Computed values

- Sn2As2Te5 (P-3m1, no. 164), (0001) in-plane biaxial strain of -1%: rev-vdW-DF2 volume 29.6 Å³ per atom
- CF4 (C2/c, no. 15): HISS calculated band gap 13.30 eV
- thiourea (CH4N2S) (Pnma), at 6 GPa: HSE06+D3 lattice constant a 6.525 Å, lattice constant b 7.881 Å, lattice constant c 5.196 Å, density 1.892 g/cm³, mean distance to the nearest neighbour 1.136 Å, shortest distance from C to its first shell of neighbours 1.322 Å; vs expt.: CH4N2S (Pnma): a = 7.657, b = 8.588, c = 5.485 Å (diffraction, on the paper's own axes)
- Li2PbMnCl6 (P-1, no. 2), collinear up-up-down state: HSE06 largest spin moment on one atom 4.548 μB, energy relative to the parallel start -0.207 meV per Mn atom
- Sr3NbFe2Se9 (P-3m1, no. 164): OFR2 density of states within about 0.4 eV of the Fermi level 0.658 states/eV per atom, spin polarisation near the Fermi level -32.66 %, largest spin moment on one atom 2.855 μB
- PtPd2Ni6 (C2/m, no. 12), lattice parameters set to PtPd2Cu6 values: PBEsol magnetic moment 0.59 μB per atom
- Ru3Pt2Ag (Cm, no. 8): PET-OMAD-S (machine-learned potential) (remark: without LO-TO splitting) highest zone-center phonon 233 cm⁻¹
- HoTlSe2 (R-3m): PBEsol magnetic moment 0.97 μB per atom
- Ti3WSe3Te5 (P3m1, no. 156): rev-vdW-DF2 volume 24.9 Å³ per atom
- Co5NiCu (I4mm, no. 107): PET-OMat-S (machine-learned potential) lowest optical phonon at the zone centre (negative if imaginary) 91.53 cm⁻¹
- hexagonal Mn3Sn (P6_3/mmc, no. 194): LDA magnetic moment 2.33 μB per atom
- Sn2Cr3Se8 (C2/m, no. 12): r2SCAN magnetic moment 0.64 μB per atom
- Rh3Co5 (I-4m2, no. 119), lattice parameters set to Rh3Ir5 values: PBEsol density of states within about 0.2 eV of the Fermi level 1.550 states/eV per atom, spin polarisation near the Fermi level -48.54 %, largest spin moment on one atom 2.006 μB
- GeSiC3 (Imm2, no. 44): PET-OMat-S (machine-learned potential) volume 10.2 Å³ per atom
- Mo3Se4 (R-3m): rVV10 (remark: not the ground state; without LO-TO splitting) highest zone-center phonon 222 cm⁻¹
- Pt3Sn (Pmmn, no. 59): r2SCAN volume 16.4 Å³ per atom; vs expt.: Pt3Sn (Pm-3m): volume 16.00 Å³/atom (diffraction)
- Pu2Rh2In (P4/mbm), +3% shear strain between [110] and [001]: HSE06 density of states within about 0.2 eV of the Fermi level 0.397 states/eV per atom, spin polarisation near the Fermi level 10.74 %, largest spin moment on one atom 4.679 μB
- Ti5Ge3Se (P6_3/mcm, no. 193): r2SCAN volume 16.0 Å³ per atom
- CoIr6Al (P4/mmm, no. 123): PET-OMat-S (machine-learned potential) elastic constant C44 183.4 GPa, highest zone-centre vibration of the computed cell 282.0 cm⁻¹, Poisson's ratio (Hill average) 0.267, longitudinal speed of sound in a polycrystal 5.125 km/s, transverse speed of sound in a polycrystal 2.891 km/s, elastic Debye temperature 397.6 K
- LuNi2 Laves phase: PBEsol lowest optical phonon at the zone centre (negative if imaginary) 117.8 cm⁻¹
- CaPt2AlGa (P4/nmm, no. 129), lattice parameters set to CaPt2AlSi values: MS-B86bl density of states within about 0.2 eV of the Fermi level 0.462 states/eV per atom
- Mn2Ga5 (P4/mbm, no. 127), (110) in-plane biaxial strain of +2.4%: MACE-MPA-0 (machine-learned potential) volume 15.6 Å³ per atom; vs expt.: unstrained Mn2Ga5 (P4/mbm): volume 15.19 Å³/atom (293 K, diffraction)
- ordered In0.2Ga0.8P0.8Sb0.2 (R3m, no. 160), lattice parameters set to InAl4P4Sb values: HSE06 calculated smallest direct gap 0.606 eV
- TaSn3Se6Te2 (P-6m2): HSE06+D3(BJ) (remark: doubtful: it includes the strain energy of another functional's geometry) formation energy -0.19 eV per atom
- H4FeO2Br2 (C2/m, no. 12), two-up, two-down spin sequence: HSE06 magnetic moment 0.00 μB per atom
- SrPd2GaAl (I-4m2, no. 119): MACE-MPA-0 (machine-learned potential) volume 20.7 Å³ per atom
- Ti6PdSn (P3, no. 143): HSEsol density of states within about 0.4 eV of the Fermi level 0.652 states/eV per atom
- MgZr2ScRu2 (I4mm, no. 107): r2SCAN volume 18.8 Å³ per atom
- NaSr2Fe2N3 (C2/c, no. 15), [100] axis strained uniaxially by -3%: PBEsol (remark: doubtful: the gap is so narrow that the bands may be inverted) electron effective mass 2.66 electron masses
- ZrSnS2Te2 (P-3m1, no. 164): HSE06+D3(BJ) (remark: doubtful: it includes the strain energy of another functional's geometry) formation energy -0.78 eV per atom
- Mg2SiGeP2As2 (P1), P1 order with 58% unlike pairs: r2SCAN volume 22.6 Å³ per atom
- ordered ZrAuAl0.25Ga0.75 (P-43m, no. 215): r2SCANh onset of strong absorption (10 per μm) 1.435 eV, reflectance at 589 nm 47.64 %, refractive index at 589 nm 5.209, extinction coefficient at 589 nm 1.115, refractive index at 193 nm 1.721, extinction coefficient at 193 nm 2.052